First-principles data

Crystal, Symmetry, System, lab value, Method, Remark, Highest zone-center phonon [cm-1]
Mg2CdHg4Se7, R3m, -, -, GGA-PBEsol, without LO-TO splitting, 293
LaBiSc2O6, R3, -, -, r2SCAN meta-GGA, without LO-TO splitting, 678
SrMgZn2, R-3m, at the lattice parameters of SrMgCu2, -, HSE06 hybrid DFT, without LO-TO splitting, 304
NH4At, Imm2, -, -, r2SCAN meta-GGA, without LO-TO splitting, 3417
MgCd2SeTe2, Cm, -, -, r2SCAN meta-GGA, without LO-TO splitting, 280
C15 NbCo2, -, -, -, r2SCAN meta-GGA, without LO-TO splitting, 359
CdSnZn2Te4, C2/m, +3% biaxial strain in the (010) plane, -, GGA-PBEsol, without LO-TO splitting, 139
Al2NP, P3m1, -, -, PET-MAD-S 1.6 (machine-learned potential), without LO-TO splitting, 766
BeCd2SeTe2, P3m1, -, -, PET-OMAD-S (machine-learned potential), without LO-TO splitting, 471
CuVO3, Cmcm, -, -, HSE06 hybrid DFT, without LO-TO splitting, 1041
YSc2Rh3, P4/mmm, -, -, PET-OMAD-S (machine-learned potential), without LO-TO splitting, 286
chalcopyrite CuGaTe2, -, uniaxially strained by +1% along [100], -, r2SCAN meta-GGA, without LO-TO splitting, 204
cubic BAs, F-43m, uniaxially strained by +1.6% along [110], "unstrained BAs (zinc blende, F-43m): highest zone-centre phonon 698 cm⁻¹ (single crystal, 294 K, Raman spectroscopy)", GGA-PBEsol, without LO-TO splitting, 690
SnZn3Te4, P-43m, -, -, HSE06 hybrid DFT, without LO-TO splitting, 158
Na2AgAsSe4, I-4, -, -, MACE-MPA-0 (machine-learned potential), without LO-TO splitting, 249
KPS2, P-3m1, -, -, DFT-LDA, without LO-TO splitting, 372
CaCu2SiS4, I-42m, +0.8% uniaxial strain along [100], -, DFT-LDA, without LO-TO splitting, 524
Al2SnSe, I-42d, (110) plane strained biaxially by +3%, -, r2SCAN meta-GGA, without LO-TO splitting, 336
CaCo2O6, P-31m, uniaxially strained by +2.25% along [11-20], -, GGA-PBEsol, without LO-TO splitting, 668
La2Zn2PSbO2, P4mm, uniaxially strained by +3% along [100], -, GGA-PBEsol, without LO-TO splitting, 408
KRhSe2, R3m, -, -, r2SCAN meta-GGA, without LO-TO splitting, 229
ordered InAs0.25P0.25Sb0.5, Cm, +1.2% [010]/[100] shear strain, -, GGA-PBEsol, without LO-TO splitting, 299
Nb11Os, Immm, at a pressure of 3 GPa, -, GGA-PBEsol, without LO-TO splitting, 247
HfAuAg2, I4/mmm, -, -, GGA-PBEsol, without LO-TO splitting, 169
YZnIn5, P4/mmm, -, -, PET-OMAD-S (machine-learned potential), without LO-TO splitting, 170
CdZn2In2O6, R3m, +3% biaxial strain in the (11-20) plane, -, SevenNet-0 (machine-learned potential), without LO-TO splitting, 631
RuGa2, Fddd, at a pressure of 4.5 GPa, -, PET-OMat-S (machine-learned potential), without LO-TO splitting, 288
MoO3, P63, +2.4% biaxial strain in the (10-10) plane, "unstrained MoO3 (Pnma): highest zone-centre phonon 996 cm⁻¹ (298 K, b_u Mo-O1 stretch, infrared spectroscopy)", r2SCAN meta-GGA, without LO-TO splitting, 980
Sc2PO, R-3m, -, -, MACE-MPA-0 (machine-learned potential), without LO-TO splitting, 325
LiRhS2, P-3m1, -, -, r2SCAN meta-GGA, without LO-TO splitting, 324
LaYPt2, Amm2, "under biaxial strain of +1.6% in the (001) plane, other dimensions fixed", -, r2SCAN meta-GGA, without LO-TO splitting, 144
GaAl2N3, C222, -, -, r2SCAN meta-GGA, without LO-TO splitting, 788